AlInN<sub>2</sub> (Pmma) was studied in rev-vdW-DF2, where its volume per atom equals 17.0 Å^3/atom.
Ta<sub>2</sub>WPtSi<sub>4</sub> (Pm) was studied in PET-OMat-S (machine-learned potential), where its bulk modulus B<sub>0</sub> equals 195 GPa.
In<sub>2</sub>Ga<sub>5</sub>AlN<sub>8</sub> (P3m1) (biaxially strained by -0.8% in the (0001) plane) was studied in PBE, where its lattice strain perpendicular to the (0001) planes equals 0.406 %.
Within PBEsol, L12 Pd<sub>3</sub>Fe (remark: without LO-TO splitting) is found to have a maximum zone-center phonon frequency (no LO-TO splitting) of 225 1/cm.
Within LAK, Y<sub>2</sub>InGaO<sub>6</sub> (R3) is found to have a volume per atom of 13.2 Å^3/atom.
MnNiP2S6 (C2) (+2.4% biaxial strain in the (001) plane) was studied in rev-vdW-DF2, where its volume per atom equals 19.7 Å^3/atom.
PtTa<sub>4</sub>C<sub>4</sub>Sn (P3m1) was studied in PBEsol, where its formation energy from the elements equals 0.14 eV per atom.
strontium titanium oxide (P4mm) was studied in PBE0, where its theoretical minimum vertical band gap equals 4.398 eV. In the lab, SrTiO3 (cubic perovskite) shows a smallest direct gap of 3.75 eV (298 K, Gamma-Gamma).
MoRh<sub>3</sub> (Pm-3m) was studied in PBEsol, where its C44 equals 201.7 GPa, its Poisson's ratio (Voigt–Reuss–Hill average) equals 0.265, its v<sub>L</sub> (polycrystal) equals 6.600 km s⁻¹, its aggregate shear-wave velocity V<sub>S</sub> equals 3.735 km s⁻¹ and its θ<sub>D</sub>^el equals 515.2 K.
WMoS2Se2 (P-6m2) (+2% uniaxial strain along [1-100], other dimensions held) was studied in PBE+D3(BJ) (remark: doubtful), where its ε<sub>s</sub> equals 13.3.
Within PET-OMAD-S (machine-learned potential), wurtzite gallium(III) antimonide (P6<sub>3</sub>mc) (biaxially strained by -3% in the (10-10) plane) is found to have a volume per atom of 27.4 Å^3/atom.
Within PBEsol, double perovskite Ba<sub>2</sub>MnMoO<sub>6</sub> (remark: doubtful) is found to have a volume per atom of 12.9 Å^3/atom. In the lab, it shows a volume of 13.69 Å³/atom (diffraction).
Within MACE-MPA-0 (machine-learned potential), cubic barium difluoride (-3% equibiaxial strain in (110), other strain components zero) (remark: without LO-TO splitting) is found to have a maximum zone-center phonon frequency (no LO-TO splitting) of 266 1/cm. As measured, unstrained BaF2 (fluorite, Fm-3m) has a highest zone-centre phonon of 240.9 cm⁻¹ (single crystal, 300 K, Raman spectroscopy).
Within Stillinger-Weber (force field), Cd<sub>6</sub>S<sub>2</sub>SeTe<sub>3</sub> (Cm) is found to have a volume per atom of 29.6 Å^3/atom.
Ti<sub>5</sub>SSe<sub>5</sub>Te<sub>4</sub> (P3m1) was studied in PBE+D3(BJ), where its density ρ equals 5.847 g cm⁻³, its ⟨d<sub>NN</sub>⟩ equals 2.576 angstrom, its cell parameter a equals 3.541 angstrom, its cell length c equals 30.76 angstrom and its average distance from the Ti site to its 6 nearest neighbors equals 2.614 angstrom.
Within revTPSS, B1 barium monoxide (P = 4 GPa) is found to have a theoretical minimum vertical band gap of 1.820 eV. Experimentally, BaO (NaCl type, Fm-3m) at ambient pressure has a smallest direct gap of 3.98 eV (single crystal, 2 K, direct gap at X point).